crystal & space group & case & experiment & method & result \\
\hline
Au$_{3}$SF$_{2}$ & No. 71 & uniaxial ε_[100] = +2.4%, ε$_{⊥}$ = 0 & - & HSE06+D3(BJ) & wavenumber of the lowest-lying optical phonon at the Brillouin zone centre (negative if imaginary) -113.1 cm⁻¹ \\
Si$_{5}$C$_{2}$Ge$_{2}$Sn & No. 160 & - & - & PET-MAD-S 1.6 (machine-learned potential) & wavenumber of the lowest-lying optical phonon at the Brillouin zone centre (negative if imaginary) 42.49 cm⁻¹ \\
hexagonal diamond Sn & No. 194 & - & Sn (I41/amd): volume = 27.06 Å³/atom (298 K, diffraction) & r²SCAN & mean atomic volume 35.3 Å^3/atom \\
infinite-layer CaCuO$_{2}$ & - & - & - & r²SCAN & wavenumber of the lowest-lying optical phonon at the Brillouin zone centre (negative if imaginary) 142.5 cm⁻¹ \\
Li2O & Fm-3m & +2.4% biaxial strain in the (110) plane, other dimensions held & - & LDA & strain energy 5.830 meV/atom; direction-averaged in-plane stress σ$_{ip}$ (positive for tension) 4.709 GPa \\
SnPtS$_{2}$TeSe & No. 12 & uniaxially strained by +2.4% along [010] & - & HSE06+D3(BJ) & calculated minimum direct band gap 0.969 eV \\
YNbO$_{4}$ & No. 12 & - & - & r²SCAN & ΔE$_{f}$ -3.35 eV atom⁻¹ \\
CsBa2TaO5 & Immm & - & - & DD-RSH-CAM & calculated minimum direct band gap 6.079 eV \\
RbRhS$_{2}$ & No. 164 & - & - & vdW-DF-cx & calculated minimum direct band gap 1.222 eV \\
TlNbO3 & R3m & - & - & MACE-MPA-0 (machine-learned potential) & ΔE$_{f}$ -2.14 eV atom⁻¹ \\
NaLuPo$_{2}$ & No. 166 & uniaxially strained by +0.8% along [11$\bar{2}$0] & - & PBEsol & calculated band gap E$_{g}$ 0.87 eV \\
CsGaSe$_{2}$ & No. 5 & - & - & DD-PBE0 & calculated minimum direct band gap 4.346 eV \\
NbRh$_{3}$Ge$_{2}$ & No. 123 & - & - & MS-PBEl & mean atomic volume 14.5 Å^3/atom \\
Ta2Co & I4/mcm & - & - & PBEsol+DMFT & largest screened d-shell local moment in the paramagnetic phase 0.078 Bohr magnetons; largest instantaneous d-shell magnetic moment 1.435 Bohr magnetons; ratio of the quasiparticle effective mass to the band mass 1.078 \\
W2Co3Al & Cmmm & -2.4% biaxial strain in the (001) plane & - & r²SCAN+SOC & mean atomic volume 12.0 Å^3/atom \\
Lu2Ga & I4/mmm & - & - & MACE-MPA-0 (machine-learned potential) & C$_{44}$ 47.55 GPa; Poisson's ratio (Voigt–Reuss–Hill average) 0.264; aggregate compressional wave velocity V$_{P}$ 3.226 km/s; speed of sound (shear waves, polycrystal) 1.828 km/s; θ$_{D}$^el 208.6 K \\